[GGA-PBE] AlGaAs2 (space group P-4m2), on the lattice of AlGaP2 (remark: without LO-TO splitting): highest zone-center phonon frequency = 408 cm-1
[r2SCAN meta-GGA] BaSrNbTiO6 (space group Pmmm): density of states within about 0.2 eV of the Fermi level = 0.224 states/eV per atom
[MACE-MPA-0 (machine-learned potential)] VMnZn6 (space group P4/mmm), -2.4% biaxial strain in the (001) plane, other dimensions held: energy relative to the unstrained cell = 12.77 meV/atom, mean in-plane stress, positive in tension = -6.363 GPa
[GGA-PBEsol] Fe2Co (space group Fmmm), +1.5% biaxial strain in the (010) plane: lattice constant a = 2.831 Å, lattice constant b = 3.923 Å, lattice constant c = 12.05 Å, density = 8.468 g/cm³, mean distance to the nearest neighbour = 2.419 Å, shortest distance from Co to its first shell of neighbours = 2.419 Å
[GGA-PBE] Cu2Ag5In3 (space group Pm): shortest distance from Ag to its first shell of neighbours = 2.700 Å, longest distance from Ag to its first shell of neighbours = 3.368 Å
[RPBE] chalcopyrite MgSiP2: hole mass (harmonic mean over directions) = 0.354 m_e
[B3LYP] h-ScN: theoretical smallest direct gap = 2.723 eV; vs experimental value: ScN (rock-salt, Fm-3m): smallest direct gap = 2.1 eV
[GGA-PBEsol] WSeTe, 2D sheet (remark: doubtful): ionization energy = 4.7 eV
[vdW-DF2] LuTaO4 (space group I-4m2): formation energy = -3.5 eV/atom
[GGA-PBE] AgCuAl2 (space group R3m): volume = 16 Å³/atom
[GGA-PBE] hexagonal perovskite CsMgCl3, -1.2% biaxial strain in the (0001) plane: strain normal to the (0001) plane = 0.194 %
[GGA-PBEsol] WMo3Te8 (space group Imm2): theoretical smallest direct gap = 0.867 eV
[GGA-PBE] VCr2Re9B4 (space group Amm2): largest spin moment on one atom = 0.000 μB
[HSE06 hybrid DFT] Ba2TiMnO6 (space group Fm-3m) (remark: not the ground state): net magnetic moment = 0.3 μB/atom
[GGA-PBEsol] Na2BaSnO4 (space group P-6m2): density of states within about 0.2 eV of the Fermi level = 0.105 states/eV per atom
[GGA-PBE] In3PAs2 (space group P3m1): volume = 29 Å³/atom
[GGA-PBEsol] Nb5Si3 (space group I4/mcm), +3% biaxial strain in the (001) plane: volume = 16 Å³/atom; vs experimental value: unstrained Nb5Si3 (I4/mcm): volume = 15.91 Å³/atom (diffraction)
[GGA-PBEsol] cubic SrF2 (space group Fm-3m), -0.8% biaxial strain in the (110) plane: density = 4.389 g/cm³, mean distance to the nearest neighbour = 2.482 Å, shortest distance from F to its first shell of neighbours = 2.482 Å, longest distance from F to its first shell of neighbours = 2.498 Å, strain normal to the (110) plane = 0.699 %; vs experimental value: unstrained SrF2 (Fm-3m): density = 4.2 g/cm³
[DFT-LDA] delta2-MoN: volume = 10 Å³/atom; vs experimental value: MoN (P63mc): volume = 10.01 Å³/atom (diffraction)
[MACE-MPA-0 (machine-learned potential)] GaAl3O6 (space group R3), -0.75% biaxial strain in the (0001) plane: volume = 9 Å³/atom
[PBEsol+U] KFeF3 (space group I4/mcm): largest spin moment on one atom = 3.872 μB; vs experimental value: KFeF3 (perovskite, Pm-3m): ordered moment = 4.4 μB (for Fe, neutron diffraction)
[rVV10] BN (space group Fmm2): lowest optical phonon at the zone centre (negative if imaginary) = 750.0 cm⁻¹
[rigid-ion Morse (force field)] ilmenite NiTiO3 (space group R-3), +2.4% uniaxial strain along [1-100]: volume = 11 Å³/atom; vs experimental value: unstrained NiTiO3 (R-3): volume = 10.11 Å³/atom (diffraction)
[PET-OMAD-S+D3(BJ) (machine-learned potential)] chalcopyrite MgSiN2, +1% uniaxial strain along [110]: energy relative to the unstrained cell = 0.554 meV/atom, uniaxial stress, positive in tension = 1.661 GPa
[PBE+D3(BJ)] Mg2SbI (space group R3m): elastic constant C13 = 9.28 GPa, elastic constant C33 = 26.31 GPa, elastic constant C44 = 7.20 GPa
[CHGNet 0.3.0 (machine-learned potential)] B2 AlRh: longitudinal speed of sound in a polycrystal = 5.095 km/s, transverse speed of sound in a polycrystal = 2.368 km/s, elastic Debye temperature = 332.9 K
[PW91] Ru2B3 (space group P63/mmc): density of states within about 0.2 eV of the Fermi level = 0.199 states/eV per atom
[GGA-PBE] SrNbRu2Si2 (space group P4mm): density of states within about 0.2 eV of the Fermi level = 0.801 states/eV per atom
[GGA-PBE] HfPd (space group Cmcm): theoretical band gap = 0.0 eV
[GGA-PBE] FeB (space group Pnma), -4.5% uniaxial strain along [100], other dimensions held: net magnetic moment = 0.5 μB/atom; vs experimental value: unstrained FeB (beta-FeB type, Pnma): saturation moment per atom = 0.55 μB (4 K, magnetometry)
[GGA-PBEsol] paraelectric hexagonal YGaO3: bulk modulus = 174 GPa
[optB88-vdW] AuBiH4 (space group Cmmm), at 4 GPa (remark: doubtful: it relaxed to a cell whose proportions differ from the given one's by over 8%): density of states within about 0.2 eV of the Fermi level = 0.236 states/eV per atom